Simulation summary

## indium gallium nitride (InGaN2) (R-3m)
WC results
computed band gap: 0.15 eV
measured: In0.5Ga0.5N (alloy, wurtzite, P63mc): band gap 1.75 eV (film, 295 K, optical absorption)

## lanthanum lutetium fluoride (LaLuF6) (P2/m), constrained to the YLuF6 lattice
PBEsol results
remark: doubtful
average distance from each atom to its closest neighbor: 2.196 Å

## zinc telluride (ZnTe)
PBEsol results
remark: without LO-TO splitting
top zone-centre optical mode: 182 cm^-1
measured: highest zone-centre phonon 177 cm⁻¹ (zinc blende, single crystal, 300 K, off-resonance Raman)

## SnSi2C3 (Cm), -0.75% biaxial strain in the (001) plane
WC results
computed direct gap E_g,dir: 1.185 eV

## intermetallic Cu2NiSn (Fm-3m)
PBEsol results
density of states N(E) averaged over approximately E_F ± 0.2 eV: 0.450 states/eV per atom
⟨v_F⟩: 7.187 10⁵ m/s

## intermetallic FeCo8Ni (P3m1)
EAM (force field) results
second-order elastic constant C44: 59.31 GPa

## half-Heusler HfPtGe (F-43m)
LDA results
ρ: 13.26 g/cm³
average distance from each atom to its closest neighbor: 2.628 Å
length of lattice vector a: 6.068 Å
mean distance between the hafnium site and the 4 closest atoms: 2.628 Å

## barium calcium zirconium oxide (BaCaZr2O6) (P4/mmm)
mBJ results
computed band gap: 4.22 eV

## AlGaAsP (Pmm2)
HSE06@PBE results
computed band gap: 2.13 eV

## In4Te2SeS (P3m1)
PET-MAD-S 1.6+D3(BJ) (machine-learned potential) results
remark: without LO-TO splitting
top zone-centre optical mode: 245 cm^-1

## Zn4S3O (P3m1), -2% biaxial strain in the (0001) plane
PBEsol results
computed band gap: 0.52 eV

## CsAu3SbCl (P3m1)
PBE results
remark: doubtful
average ε_∞: 9.666

## BVCSi (R3m), constrained to the BVCGe lattice
PBE+D3(BJ) results
remark: doubtful: the average over energy may be far from the value at the Fermi level itself, and can even change the other way
density of states N(E) averaged over approximately E_F ± 0.2 eV: 0.573 states/eV per atom

## Ge5SiN8 (I-4)
HSE06@PBE results
computed direct gap E_g,dir: 3.493 eV

## tantalum niobium oxide (TaNb3O8) (Cmmm), (001) biaxial strain, ε = +1%
SevenNet-l3i5 (machine-learned potential) results
strain-induced change in total energy: 2.275 meV per atom
average in-plane stress (tensile positive): 2.996 GPa

## D019 YAl3 (P63/mmc), (0001) biaxial strain, ε = -2.4%
LDA results
density of states N(E) averaged over approximately E_F ± 0.2 eV: 0.447 states/eV per atom
average in-plane stress (tensile positive): -3.389 GPa

## fluorite-type CoSi2 (Fm-3m), -3% uniaxial strain along [111]
r2SCAN results
lowest q = 0 optical phonon frequency ν_opt (minus sign if imaginary): 343.1 cm^-1

## sodium lithium oxide (NaLiO) (P63/mmc)
PBE results
volume: 10.9 Å³ per atom

## praseodymium gold oxide (Pr2AuO4) (I4/mmm), constrained to the La2AuO4 lattice
PBEsol results
density of states N(E) averaged over approximately E_F ± 0.2 eV: 2.120 states/eV per atom
DOS spin polarization near E_F: 97.36 %
largest on-site spin moment: 1.842 μB

## Li4NH (I41/a), (100) biaxial strain, ε = -1%
PBEsol results
computed band gap: 1.92 eV

## MgCd2ZnO4 (R3m)
HSE06 results
computed band gap: 1.74 eV

## magnesium hafnium oxide (MgHf2O5) (Cmcm), uniaxial strain ε = -2.4% along [010]
PBEsol results
volume: 12.9 Å³ per atom

## Al2AsSb (R3m), (0001) biaxial strain, ε = -0.75%
LDA results
remark: without LO-TO splitting
top zone-centre optical mode: 364 cm^-1

## K2BrI (P4/mmm), +6.75% shear strain between [100] and [001]
PBE results
computed direct gap E_g,dir: 3.373 eV

## cubic La2O3 (Ia-3)
PBE results
E_f: -3.39 eV/atom
measured: La2O3 (A-type hexagonal, P-3m1): formation enthalpy -3.72 eV/atom (298 K)

## thallium iodide (TlI), ultrathin sheet
LDA results
lowest q = 0 optical phonon frequency ν_opt (minus sign if imaginary): 20.39 cm^-1

## PtNi5Ge2Si4 (Pm), -1.5% biaxial strain in the (010) plane
PBEsol results
length of lattice vector a: 5.615 Å
lattice parameter b: 3.380 Å
unit-cell edge length c: 7.760 Å
ρ: 8.434 g/cm³
average distance from each atom to its closest neighbor: 2.318 Å
minimum distance from Si to its nearest neighbors: 2.259 Å

## Sn2Ge2Se5S3, ultrathin sheet, biaxially strained in plane by -1.2%
LDA results
remark: doubtful: the gap is so narrow that the bands may be inverted
electron band mass: 0.37 m_e

## intermetallic MnFePd3Ni3 (Pmmm)
LDA results
magnetization M: 1.19 Bohr magnetons per atom

## Ag3NbS4 (P-43m)
PBE results
electron band mass: 1.33 m_e

## strontium calcium tin oxide (SrCaSn2O6) (Pmma), Pmma atomic arrangement with 67% mixed pairs
HSE06 results
computed band gap: 3.61 eV

## palladium silicide (Pd2Si) (P63/mmc), P = 3 GPa
LDA results
density of states N(E) averaged over approximately E_F ± 0.2 eV: 0.451 states/eV per atom